orthorhombic KScBr4 (Cmmm, #65) was studied in GGA-PBE, where its cell parameter a equals 10.12 Å, its lattice parameter b equals 10.59 Å, its c equals 4.129 Å, its mass density equals 3.030 g/cm^3, its average nearest-neighbor distance equals 2.748 Å and its d_min(Br–first shell) equals 2.594 Å.
Within GGA-PBE, hexagonal Y2O3 (P-3m1, #164) (under an applied pressure of 2.5 GPa) is found to have a cell parameter a of 3.655 Å, a c of 5.840 Å, a mass density of 5.549 g/cm^3, an average nearest-neighbor distance of 2.270 Å, a d_min(Y–first shell) of 2.196 Å and a d_max from Y to its first coordination shell of 2.562 Å. In the lab, Y2O3 (Ia-3) at ambient pressure shows a density of 5.01 g/cm³ (theoretical density).
Within r2SCAN meta-GGA, monoclinic VTi3Si2Ge2 (Pm, #6) is found to have a cell parameter a of 4.984 Å, a lattice parameter b of 3.659 Å, a c of 6.548 Å, a mass density of 5.506 g/cm^3, an average nearest-neighbor distance of 2.495 Å and an angle β between the conventional lattice vectors a and c of 90.55 degrees.
Within GGA-PBEsol, Mg3CdHgSSe4 (Pm) (+1.2% biaxial strain in the (001) plane) is found to have a cell parameter a of 7.378 Å, a lattice parameter b of 4.277 Å, a c of 17.10 Å, a mass density of 4.563 g/cm^3, an average nearest-neighbor distance of 2.558 Å and a d_min(Cd–first shell) of 2.590 Å.
monoclinic MgSn5O6 (Cm, #8) was studied in r²SCAN+D3(BJ), where its cell parameter a equals 10.81 Å, its lattice parameter b equals 5.372 Å, its c equals 7.171 Å, its mass density equals 5.819 g/cm^3, its average nearest-neighbor distance equals 2.110 Å and its angle β between the conventional lattice vectors a and c equals 101.9 degrees.
Ru (Fm-3m) was studied in DFT-LDA, where its cell parameter a equals 3.745 Å, its mass density equals 12.78 g/cm^3 and its average nearest-neighbor distance equals 2.648 Å. In the lab, Ru (hcp, P63/mmc) shows a density of 12.37 g/cm³.
Within GGA-PBE, CaMnF4 (I4/mcm) (-2.4% biaxial strain in the (001) plane) is found to have a cell parameter a of 5.328 Å, a c of 10.94 Å, a mass density of 3.658 g/cm^3, an average nearest-neighbor distance of 2.136 Å, a d_min(Mn–first shell) of 2.093 Å and a d_max from Mn to its first coordination shell of 2.093 Å.
Within GGA-PBEsol, Mn3WP2As2 (Pm) (+1.2% biaxial strain in the (001) plane) is found to have a cell parameter a of 5.579 Å, a lattice parameter b of 3.275 Å, a c of 5.949 Å, a mass density of 8.562 g/cm^3, an average nearest-neighbor distance of 2.345 Å and a d_min(As–first shell) of 2.332 Å.
Within GGA-PBEsol, LaYCu2Sb4 (P4mm) (-1.2% biaxial strain in the (110) plane) is found to have a cell parameter a of 4.282 Å, a c of 9.855 Å, a mass density of 7.739 g/cm^3, an average nearest-neighbor distance of 2.847 Å, a d_min(Cu–first shell) of 2.626 Å and a d_max from Cu to its first coordination shell of 2.628 Å.
RuCo2NiSi8 (C2/m) was studied in r2SCAN meta-GGA, where its cell parameter a equals 12.75 Å, its lattice parameter b equals 3.787 Å, its c equals 6.639 Å, its mass density equals 5.280 g/cm^3, its average nearest-neighbor distance equals 2.305 Å and its angle β between the conventional lattice vectors a and c equals 99.76 degrees.
Within GGA-PBE, SrTiPt2Ga2 (Imm2) (at 1 GPa) is found to have a cell parameter a of 3.796 Å, a lattice parameter b of 8.548 Å, a c of 7.334 Å, a mass density of 9.282 g/cm^3, an average nearest-neighbor distance of 2.679 Å and a d_min(Sr–first shell) of 3.130 Å.
Within r2SCAN meta-GGA, tetragonal Cu2NF (P-4m2, #115) is found to have a cell parameter a of 2.893 Å, a c of 5.546 Å, a mass density of 5.728 g/cm^3, an average nearest-neighbor distance of 1.938 Å, a d_min(F–first shell) of 2.151 Å and a d_max from F to its first coordination shell of 2.151 Å.
Within r2SCAN meta-GGA, D019 V3Sn (P63/mmc) is found to have a cell parameter a of 5.619 Å, a c of 4.506 Å, a mass density of 7.319 g/cm^3, an average nearest-neighbor distance of 2.599 Å, a d_min(Sn–first shell) of 2.814 Å and a d_max from Sn to its first coordination shell of 2.874 Å. In experiments on V3Sn (P63/mmc), a = 5.694, c = 4.555 Å (diffraction).
trigonal Ge3N4 (P31c, #159) (+3% (0001) biaxial strain) was studied in DFT-LDA, where its cell parameter a equals 8.447 Å, its c equals 5.817 Å, its mass density equals 5.061 g/cm^3, its average nearest-neighbor distance equals 1.848 Å, its d_min(Ge–first shell) equals 1.840 Å and its d_max from Ge to its first coordination shell equals 1.874 Å. When unstrained Ge3N4 (α, P31c) is measured, a = 8.196, c = 5.93 Å and the density is 5.25 g/cm³.
HfRh3 (Pm-3m) was studied in GGA-PBE, where its cell parameter a equals 3.953 Å, its mass density equals 13.10 g/cm^3 and its average nearest-neighbor distance equals 2.795 Å. Measurements on it find a = 3.916 Å (Cu3Au type).
Within GGA-PBEsol, Cu is found to have a cell parameter a of 3.558 Å, a mass density of 9.373 g/cm^3 and an average nearest-neighbor distance of 2.516 Å. Experiment gives Cu (Fm-3m) a = 3.61 Å (fcc, 298 K) and a density of 8.93 g/cm³ (cubic, 298 K).
orthorhombic Sb2Se3 (Pnma, #62) (-2% (100) biaxial strain) was studied in PBE+D3(BJ), where its cell parameter a equals 11.94 Å, its lattice parameter b equals 3.908 Å, its c equals 11.10 Å, its mass density equals 6.165 g/cm^3, its average nearest-neighbor distance equals 2.695 Å and its d_min(Sb–first shell) equals 2.653 Å. Measurements on Sb2Se3 (Pnma) find a = 11.77, b = 3.962, c = 11.62 Å (diffraction, on the paper's own axes). Measurements on unstrained Sb2Se3 (orthorhombic, Pnma) find a density of 5.81 g/cm³ (298 K).
Within PBE+D3(BJ), orthorhombic ordered MoS1.5Te0.5 (Imm2, #44) (+1.5% (010) biaxial strain) is found to have a cell parameter a of 3.282 Å, a lattice parameter b of 25.25 Å, a c of 5.649 Å, a mass density of 5.898 g/cm^3, an average nearest-neighbor distance of 2.460 Å and a d_min(Te–first shell) of 2.695 Å.
Within GGA-PBEsol, alumotantite (AlTaO4) (-1% (010) biaxial strain) is found to have a cell parameter a of 4.430 Å, a lattice parameter b of 11.39 Å, a c of 4.719 Å, a mass density of 7.584 g/cm^3, an average nearest-neighbor distance of 1.881 Å and a d_min(Ta–first shell) of 1.915 Å. Experiment gives AlTaO4 (Pbcn) a = 4.473, b = 11.308, c = 4.775 Å (diffraction, on the paper's own axes). Experiment gives unstrained AlTaO4 (alumotantite, Pbcn) a density of 7.47 g/cm³.
Within DFT-LDA, orthorhombic ordered Ba0.5Sr0.5HfO3 (Amm2, #38) is found to have a cell parameter a of 8.196 Å, a lattice parameter b of 5.796 Å, a c of 5.796 Å, a mass density of 8.177 g/cm^3 and an average nearest-neighbor distance of 2.209 Å.
tetragonal ordered Al0.75Ga0.25Te (I422, #97) (under an applied pressure of 3 GPa) was studied in GGA-PBEsol, where its cell parameter a equals 7.747 Å, its c equals 6.488 Å, its mass density equals 5.638 g/cm^3 and its average nearest-neighbor distance equals 2.783 Å.
Within GGA-PBEsol, CoPd3Ni2 (Amm2) (+3% biaxial strain in the (001) plane) is found to have a cell parameter a of 4.426 Å, a lattice parameter b of 2.723 Å, a c of 13.10 Å, a mass density of 10.43 g/cm^3, an average nearest-neighbor distance of 2.512 Å and a d_min(Pd–first shell) of 2.503 Å.
Within GGA-PBE, hexagonal Na3Nd3CoP4 (P6_3mc, #186) is found to have a cell parameter a of 9.077 Å and a c of 6.976 Å.
monoclinic In5GaP2Sb4 (Cm, #8) (+1% (001) biaxial strain) was studied in GGA-PBE, where its cell parameter a equals 23.55 Å, its lattice parameter b equals 4.529 Å, its c equals 7.732 Å, its mass density equals 5.102 g/cm^3, its average nearest-neighbor distance equals 2.670 Å and its d_min(In–first shell) equals 2.582 Å.
Within GGA-PBE, monoclinic Ru2SnSeS2 (Pc, #7) (-1% (010) biaxial strain) is found to have a cell parameter a of 6.161 Å, a lattice parameter b of 6.126 Å, a c of 6.143 Å, a mass density of 7.178 g/cm^3, an average nearest-neighbor distance of 2.376 Å and a d_min(Ru–first shell) of 2.271 Å.
Within GGA-PBE, Cs2SnGeI6 (P4/mmm) (at 1.5 GPa) is found to have a cell parameter a of 6.012 Å, a c of 11.98 Å, a mass density of 4.674 g/cm^3, an average nearest-neighbor distance of 3.211 Å and an average distance from the Sn site to its 6 nearest neighbors of 3.028 Å.
Within PBE+U, rhombohedral SrMn2V2O8 (R-3, #148) is found to have a cell parameter a of 5.254 Å and a c of 21.52 Å.
TaW6 (Fmmm) (+1% biaxial strain in the (010) plane) was studied in GGA-PBE, where its cell parameter a equals 3.228 Å, its lattice parameter b equals 4.491 Å, its c equals 31.95 Å, its mass density equals 18.41 g/cm^3, its average nearest-neighbor distance equals 2.765 Å and its d_min(Ta–first shell) equals 2.765 Å.
Within DFT-LDA, FeNiB2 (Pmn21) is found to have a cell parameter a of 3.053 Å, a lattice parameter b of 5.053 Å, a c of 3.903 Å, a mass density of 7.511 g/cm^3, an average nearest-neighbor distance of 1.946 Å and a d_min(B–first shell) of 1.841 Å.
Within PBE+D3(BJ), orthorhombic ordered WS1.5Se0.5 (Pmn2_1, #31) is found to have a cell parameter a of 3.184 Å, a lattice parameter b of 12.35 Å, a c of 5.509 Å, a mass density of 8.318 g/cm^3 and an average nearest-neighbor distance of 2.428 Å.
monoclinic SnSi2 (Cm, #8) (uniaxially strained by +3.6% along [100]) was studied in GGA-PBEsol, where its cell parameter a equals 15.73 Å, its lattice parameter b equals 4.062 Å, its c equals 9.668 Å, its mass density equals 3.911 g/cm^3, its average nearest-neighbor distance equals 2.449 Å and its d_min(Si–first shell) equals 2.348 Å.
cubic Rb3MoI6 (Fm-3m, #225) (under an applied pressure of 15 GPa) was studied in GGA-PBEsol, where its cell parameter a equals 10.75 Å, its mass density equals 5.958 g/cm^3, its average nearest-neighbor distance equals 2.836 Å and its average first-shell bond length around the Rb site equals 3.604 Å.